Within MACE-MPA-0 (machine-learned potential), the (0001) facet of hexagonal sodium antimonide (film thickness 19.1 Å) is found to have a surface formation energy of 0.25 J m⁻².
The (010) surface of TiO2-II [Pbcn] (8.4 Å film) was studied in SCAN (remark: doubtful: it includes the strain energy of another functional's geometry), where its surface formation energy equals 1.18 J m⁻². Experimentally, TiO2 (rutile, P42/mnm) has a mean surface energy of 2.2 J/m² (surface enthalpy).
The (11-20) facet of NbMoCN [#156] (film thickness 7.3 Å) was studied in r2SCAN, where its work function equals 3.67 eV.
Within SevenNet-l3i5 (machine-learned potential), PdNiSi2 [Pmn21] is found to have an E_f of -0.49 eV per atom.
Within PBE, chalcopyrite copper gallium sulfide is found to have a mean atomic volume of 19.2 A^3/atom. Experimentally, CuGaS2 (I-42d) has a volume of 18.72 Å³/atom (diffraction).
Bi2Sb2SeTe5 [#160] was studied in PET-OMAD-S+D3(BJ) (machine-learned potential), where its bulk modulus equals 46 GPa.
A neutral vacancy on the Ag sublattice (V(Ag)) (next to 8 Ag and 4 In) in Ag6InSn [#123] (32-atom supercell) was studied in PBE (remark: doubtful), where its electronic density of states near the Fermi level (within about 0.4 eV) equals 0.320 states/eV per atom.
A neutral Al-on-Y antisite in LaYAl2O6 [Imm2] (40-atom cell) was studied in LAK, where its calculated maximum gap around the Fermi energy equals 5.053 eV and its calculated E_LUMO − E_HOMO equals 5.053 eV.
A neutral vacancy on the Pd sublattice (V(Pd)) in PdPb2 [#140] (supercell size: 24 atoms, chemical potential limit: Pb-rich) was studied in PBE (remark: doubtful: it includes the strain energy of another functional's geometry), where its defect formation energy equals 0.04 eV.
Substitutional Mn on the Ti site (Mn(Ti)) in Ti2CN [#166] (1 out of 14) was studied in PET-OMat-S (machine-learned potential), where its energy of substitution equals 2.89 eV.
Within HSE06@PBE, a sheet of Ga2TeS is found to have a calculated band gap of 1.64 eV.
Within PBE, HfIr3Co2RhAs4 [Amm2] is found to have an E_f of -0.28 eV per atom.
Within PBEsol, a (0001) thin film of silicon nitride (~7 Å thick, outermost N replaced by As) is found to have a VBM depth below vacuum of 5.36 eV.
Within LDA, the (110) facet of copper (film thickness 7.5 Å) is found to have a work function of 4.50 eV. Experimentally, the (110) surface of Cu (Fm-3m) has a work function of 4.48 eV (single crystal, (110) face, photoelectric yield).
MgCdHf2Re4Fe4 [#1] was studied in MACE-MPA-0 (machine-learned potential), where its bulk modulus equals 169 GPa.
Within PET-OMat-S (machine-learned potential), the (11-20) surface of Ca2Y2CAs2 [P-6m2] (6.2 Å film) is found to have a surface formation energy of 0.76 J m⁻².
Within PBE, the (11-20) facet of ZrWN2 [#187] (film thickness 5.5 Å) is found to have an electronic density of states near the Fermi level (within about 0.2 eV) of 0.204 states/eV per atom.
Within r2SCAN+D3(BJ)-ATM, the (11-20) facet of Cu2AlGaO4 [#164] (film thickness 5.9 Å) is found to have a calculated band gap of 1.32 eV. Measurements on bulk CuAl0.5Ga0.5O2 (alloy, R-3m) find a band gap of 2.84 eV (optical absorption).
Within PBEsol, the (001) facet of fcc lanthanum (film thickness 15.3 Å) is found to have an electronic density of states near the Fermi level (within about 0.2 eV) of 1.573 states/eV per atom.
Within PET-OMat-S (machine-learned potential), Ga5PAs4 [R3m] is found to have a Hill shear modulus of 39.83 GPa, a Hill-averaged Young's modulus of 98.60 GPa, an elastic stiffness c11 of 122.6 GPa, an elastic stiffness c12 of 36.42 GPa, an elastic stiffness c13 of 28.85 GPa and an elastic stiffness c33 of 130.9 GPa.
Within r2SCAN, the (11-20) facet of ordered Mg0.5Zn0.5O [#160] (film thickness 8.0 Å) is found to have a CBM depth below vacuum of 3.23 eV.
rocksalt magnesium telluride was studied in PBEsol, where its mean atomic volume equals 25.8 A^3/atom. Experiment gives MgTe (P63mc) a volume of 33.00 Å³/atom (diffraction).
Within r2SCAN, a neutral P vacancy in Al4PAs3 [Pmm2] (32-atom cell) is found to have a net magnetic moment of the simulation cell (spin only) of 1 μB and a highest spin magnetic moment among all atomic sites of 0.095 μB.
A (001) film of MgO (about 8 Å thick, with Zn for the outermost Mg) was studied in PBE+D3, where its VBM depth below vacuum equals 4.80 eV.
Within rSCAN, the (010) surface of Al4P3As [Cm] (7.8 Å film) (remark: doubtful: it includes the strain energy of another functional's geometry) is found to have a surface formation energy of 0.97 J m⁻².
Within PBE, the (100) facet of LaIrSi3 [#107] (film thickness 6.4 Å) is found to have a surface formation energy of 1.22 J m⁻².
Within PBE, the (100) facet of monoclinic aluminum niobate (film thickness 17.4 Å) (remark: doubtful: it includes the strain energy of another functional's geometry) is found to have a surface formation energy of 1.38 J m⁻².
The (110) facet of LiPd2Sn [#225] (film thickness 6.7 Å) was studied in PET-OMAD-S (machine-learned potential), where its surface formation energy equals 0.95 J m⁻².
ordered Ta0.5Nb1.5O5 [#8] was studied in r2SCAN, where its calculated band gap equals 2.05 eV.
The (11-20) facet of WC-type tungsten mononitride (film thickness 5.7 Å) was studied in PBE, where its work function equals 4.42 eV. In experiments on WN (phase not stated), the work function is 5 eV.
A neutral C interstitial in AuTl2 [I4/mcm] (24-atom cell, Tl-rich) was studied in PBEsol, where its defect formation energy equals 3.75 eV.
Within PBEsol, the (100) facet of ordered Ba0.5Sr0.5F2 [#129] (film thickness 4.2 Å) is found to have a CBM depth below vacuum of 1.06 eV.